With DFT (PBEsol), we obtain for V4IrAu (P4/mmm) a volume of 14 Å³/atom.
With BEEF-vdW, we obtain for CuAsTe (Pnma) a volume of 26 Å³/atom.
With HSEsol, we obtain for CaPAs (P2_1/m) a volume of 21 Å³/atom.
With AM05+U, we obtain for Zn2SiO4 (zinc silicate) (I-42m) a volume of 12 Å³/atom. Experimentally, Zn2SiO4 (R-3) has a volume of 12.52 Å³/atom (diffraction).